NbRu3Co2Al4 [P4mm], neutral vacant Ru site (next to 8 Al, 1 Co and 5 Ru), 40 atoms per supercell by DFT (r2SCAN) → DOS near EF (about ±0.4 eV) 0.512 states/eV per atom
Zr2N [I4_1/amd], As at the N position, sublattice concentration 1/10 by MS1 (remark: doubtful: it includes the strain energy of another functional's geometry) → substitution energy 3.7 eV
UCu2Si2 [I4/mmm] by PBEsol+SOC → DOS near EF (about ±0.4 eV) 1.232 states/eV per atom, maximum spin magnetic moment on a single atom 1.726 μB, magnitude of the largest atomic orbital magnetic moment 2.140 μB; vs experimental value: ordered moment = 2 μB (for U, neutron powder diffraction)
Ca2GeP2 [Cmc2_1] by DFT (PBEsol) → frequency of the lowest Γ-point optical mode (negative values denote imaginary frequencies) 63.21 cm^-1
Mn2CuCoSe4 [P-42m] by MACE-MPA-0 (machine-learned potential) → max. Γ phonon freq. (computed cell) 209.3 cm^-1, Cu3CoSe4–Mn3CoSe4 mixing energy (P-43m endmembers as reference) -30.20 meV atom⁻¹
Zn3Mo2O9 [P2_1/m], Hg at the Zn position (site 3 of 3), sublattice concentration 1/6 by M06-SX → theoretical largest eigenvalue gap in the neighborhood of the Fermi level 4.834 eV, theoretical energy separation between the highest filled and lowest empty states 4.834 eV
CuIn5 [I4/mcm], (100) surface, 10.4 Å film by DFT (r2SCAN) → electron work function 4.1 eV
Fe4IrCoSi2 [P-4m2], Sn at the Si position, sublattice concentration 1/8 by hybrid DFT (HSE06) (remark: doubtful: it includes the strain energy of another functional's geometry) → substitution energy 1.5 eV
Ba2Al4Si3Ge [P-4m2] by DFT (r2SCAN) → DOS near EF (about ±0.4 eV) 0.306 states/eV per atom
Y3PBi2 [P-3m1], neutral P vacancy, 24-atom cell by vdW-DF-cx → DOS near EF (about ±0.4 eV) 0.340 states/eV per atom
Ca2Pd2Bi, slab cut parallel to the (100) plane, approximately 8 Å thick, indexed in the unit cell of the ordered structure by MS1 (remark: doubtful) → DOS near EF (about ±0.2 eV) 0.366 states/eV per atom
Nb8Ru3IrCo12 [R-3m] by DFT (r2SCAN) → volume 13 Å³ per atom